First-principles data

Task: estimate the PBEsol result for YGa2AlAs4 (I-42m) (remark: doubtful).
Answer: hole effective mass (harmonic mean over directions) 1.661 m0

Q: What does r²SCAN give for Al₅P₄Sb (No. 82)?
A: The hole effective mass (harmonic mean over directions) is 0.353 m0 and the highest Γ-point phonon frequency of the simulation cell is 428.5 cm⁻¹.

Q: What does r²SCAN give for CuAsO₄ (No. 82)?
A: The hole effective mass (harmonic mean over directions) is 2.473 m0.

Task: estimate the SCAN result for Ga₂AlP₂As (No. 119).
Answer: hole effective mass (harmonic mean over directions) 0.242 m0

Q: What does PBEsol give for the lanthanum yttrium niobium oxide LaYNb₂O₈ (No. 82) (remark: doubtful)?
A: The hole effective mass (harmonic mean over directions) is 1.877 m0.

Task: estimate the r²SCAN result for Rb2SnCl4Br2 (I4/mmm) (remark: doubtful).
Answer: hole effective mass (harmonic mean over directions) 1.334 m0

Q: What does PBEsol give for Pb4HgSSe4 (R3m)?
A: The hole effective mass (harmonic mean over directions) is 0.560 m0.

Task: estimate the r²SCAN+D4 result for LuAuSSe (R-3m).
Answer: hole effective mass (harmonic mean over directions) 0.899 m0

Q: What does r²SCAN give for Li₂HgSiSe₂Te₂ (No. 42) (remark: doubtful)?
A: The hole effective mass (harmonic mean over directions) is 0.728 m0.

Task: estimate the optB86b-vdW result for Pb₂InO₃F (No. 129).
Answer: hole effective mass (harmonic mean over directions) 0.805 m0

Task: estimate the HSE06 result for Ba₂SeH₂ (No. 139) (remark: doubtful).
Answer: hole effective mass (harmonic mean over directions) 2.966 m0

Q: What does r²SCAN give for the scandium indium nitride ScIn₂N₃ (No. 71)?
A: The hole effective mass (harmonic mean over directions) is 0.453 m0.

Q: What does r²SCAN give for the sodium gallium indium iodide NaGaIn₂I₆ (No. 148)?
A: The hole effective mass (harmonic mean over directions) is 2.021 m0.

Task: estimate the GLLB-SC result for chalcopyrite BeGeN₂.
Answer: hole effective mass (harmonic mean over directions) 0.567 m0

Task: estimate the AM05 result for Pb₂F₂ClBr (No. 99).
Answer: hole effective mass (harmonic mean over directions) 1.193 m0

Task: estimate the WC result for Ba4RhAsBrCl (P2/m) (remark: doubtful).
Answer: hole effective mass (harmonic mean over directions) 0.877 m0

Task: estimate the LDA result for Sr2SH2 (I4/mmm) (remark: doubtful).
Answer: hole effective mass (harmonic mean over directions) 1.242 m0

Task: estimate the r²SCAN+D4 result for the radium calcium oxide Ra₃CaO₄ (No. 65) (remark: doubtful).
Answer: hole effective mass (harmonic mean over directions) 0.970 m0

Q: What does HLE17 give for Zn3HgSe2STe (Pm)?
A: The hole effective mass (harmonic mean over directions) is 0.323 m0.

In experiments on Cu2FeSiS4 (Pmn21), the ordered moment is 2.9 μB (for Fe, give or take 0.1, at 2 K, by neutron diffraction, on a powder).
Task: estimate the HISS result for Cu2FeSiS4 (I-42m) (remark: not the ground state).
Answer: hole effective mass (harmonic mean over directions) 0.574 m0 and maximum site-projected spin moment 3.599 μ_B

Task: estimate the r²SCAN result for the lithium indium oxide Li₅InO₄ (No. 10) (remark: doubtful).
Answer: hole effective mass (harmonic mean over directions) 1.818 m0

Task: estimate the rMGGAC result for AlIn₃AsSb₃ (No. 25).
Answer: hole effective mass (harmonic mean over directions) 0.350 m0

Q: What does r²SCAN give for BaCaOS (No. 186) (remark: doubtful)?
A: The hole effective mass (harmonic mean over directions) is 2.916 m0.

Task: estimate the r²SCAN result for the barium gallium aluminum sulfide BaGaAlS₄ (No. 125).
Answer: hole effective mass (harmonic mean over directions) 0.768 m0